{"compound": "CdHgTeSe", "space_group": "#160", "system": "neutral vacant selenium site, Se-rich regime", "method": "r²SCAN+rVV10", "ΔE_f [eV]": 2.03}
{"compound": "Sc2PdAl8", "space_group": "P4/mmm", "method": "r2SCAN", "atomic volume [Å³/atom]": 17.1}
{"compound": "TbTeI", "space_group": "#59", "system": "(001) facet", "method": "r²SCAN+rVV10", "surface energy per unit area [J/m^2]": 0.11}
{"compound": "Zn11La", "space_group": "#141", "system": "(001) facet", "method": "r2SCAN", "surface energy per unit area [J/m^2]": 1.17}
{"compound": "Y2B3C2", "space_group": "Cmmm", "method": "LDA", "calculated density [g/cm³]": 4.82, "signed distance to the hull of all other phases (positive above) [meV atom⁻¹]": 11, "DOS at the Fermi level [per eV per atom]": 0.31}
{"compound": "Cd7HfSb16", "space_group": "#23", "system": "(121) facet", "method": "r²SCAN+rVV10", "surface energy per unit area [J/m^2]": 0.46}
{"compound": "Sb2TeSe2", "space_group": "#160", "method": "optB86b-vdW", "atomic volume [Å³/atom]": 28.9, "expt.": "volume = 28.79 Å³/atom (diffraction)"}
{"compound": "Al2CaSi2", "space_group": "#164", "system": "(10-11) facet", "method": "r2SCAN", "r²SCAN adsorption energy of F [eV]": -1.646}
{"compound": "BT2", "space_group": "#62", "system": "(010) facet", "method": "r2SCAN", "surface energy per unit area [J/m^2]": 0.84}
{"compound": "In4CdAs4S", "space_group": "#160", "method": "r²SCAN+rVV10", "computed bandgap [eV]": 0.16}
{"compound": "SnZrMg2", "space_group": "#129", "method": "r2SCAN", "atomic volume [Å³/atom]": 23.0}
{"compound": "In2Ti2O7", "space_group": "C2/m", "method": "r2SCAN", "electronic part of the relative permittivity at the r²SCAN level": 4.18}
{"compound": "HfNi2Ge", "space_group": "#225", "method": "r2SCAN", "shear modulus G [GPa]": 22, "Young's modulus [GPa]": 64}
{"compound": "D019 trititanium aluminide", "system": "(0001) facet", "method": "r2SCAN", "remark": "on (0001), O next to Ti, H to Al and Ti", "H2O dissociated-state energy with the fragments next to each other (r2SCAN meta-GGA) [eV]": -3.03}
{"compound": "GaCd2CuSe2S2", "space_group": "#8", "method": "HSE06", "computed smallest valence-to-conduction band separation at the same k-point [eV]": 0.77, "computed band gap with SOC [eV]": 0.73}
{"compound": "Sc3P2S", "space_group": "Immm", "method": "PBEsol", "formation energy [eV per atom]": -1.77}